Calculated properties

monoclinic cobalt diarsenide was studied in r²SCAN, where its lowest zone-centre optic mode frequency (negative when imaginary) equals 106.2 1/cm, its mean κ_lat (T = 300 K) equals 27.58 W/(m K) and its average lattice thermal conductivity of the isotopically pure crystal at room temperature equals 27.58 W/(m K). In the lab, it shows a thermal conductivity of 11.7 W/(m K) (polycrystal, 300 K, total thermal conductivity). Within GGA-PBEsol, CdZn3Se2Te2 [P3m1] is found to have a lowest zone-centre optic mode frequency (negative when imaginary) of 27.28 1/cm, a mean κ_lat (T = 300 K) of 4.155 W/(m K), a κph(300 K) perpendicular to the c axis of 4.686 W/(m K), a lattice thermal conductivity κL along c at room temperature of 3.093 W/(m K) and an average lattice thermal conductivity of the isotopically pure crystal at room temperature of 4.258 W/(m K). Within r²SCAN, PbMgSe2 [P-3m1] is found to have a lowest zone-centre optic mode frequency (negative when imaginary) of 53.42 1/cm. Within GGA-PBEsol, Ni2Ga2Sn [P-3m1] (-3% biaxial strain in the (0001) plane) is found to have a lowest zone-centre optic mode frequency (negative when imaginary) of 120.2 1/cm. Within HSE06, In2ZnGeN4 [I-42m] is found to have a lowest zone-centre optic mode frequency (negative when imaginary) of 144.3 1/cm. GaNiFeMn [F-43m] (under an applied pressure of 5 GPa) was studied in GGA-PBEsol, where its lowest zone-centre optic mode frequency (negative when imaginary) equals 223.1 1/cm. TaPt [Cmcm] (-3% biaxial strain in the (010) plane) was studied in HSE06, where its lowest zone-centre optic mode frequency (negative when imaginary) equals 96.42 1/cm. Within HSE06, Hg2GeTe4 [I-4] (+1.12% shear strain between [001] and [100]) is found to have a lowest zone-centre optic mode frequency (negative when imaginary) of 34.85 1/cm.